monoclinic Ca2MnTcO6 (P2_1/c) was studied in r²SCAN, where its volume equals 11 Å^3/atom.
Within r²SCAN, tetragonal LaZn2Ga2 (P4/nmm) is found to have a volume of 19 Å^3/atom.
chalcopyrite-type AgFeS2 was studied in GGA-PBE, where its volume equals 21 Å^3/atom. As measured, it has a volume of 20.04 Å³/atom (diffraction).
orthorhombic CsCu2I3 (Cmcm) was studied in HSEsol, where its volume equals 35 Å^3/atom. As measured, CsCu2I3 (Cmcm) has a volume of 35.30 Å³/atom (diffraction).
Within GGA-PBE, rhombohedral La2Os2Br (R-3m) is found to have a volume of 28 Å^3/atom.
monoclinic PTeO3F3 (P2_1/c) was studied in r²SCAN, where its volume equals 15 Å^3/atom.
Within r²SCAN, monoclinic AcMgPTe (P2_1/c) is found to have a volume of 29 Å^3/atom.
Within GGA-PBE, monoclinic La2O2Se (P2_1/m) is found to have a volume of 22 Å^3/atom. Experiment gives La2O2Se (P-3m1) a volume of 20.44 Å³/atom (diffraction).
monoclinic NaCoTiO4 (P2_1/m) was studied in r²SCAN, where its volume equals 11 Å^3/atom.
Within r²SCAN, MgPt(CN)2 (I4/mmm) is found to have a volume of 16 Å^3/atom.
Within r2SCAN+rVV10, rhombohedral Tl4Ba3Se5 (R-3m) is found to have a volume of 35 Å^3/atom.
tetragonal KLaMn4As4 (P4/mmm) was studied in r²SCAN, where its volume equals 22 Å^3/atom.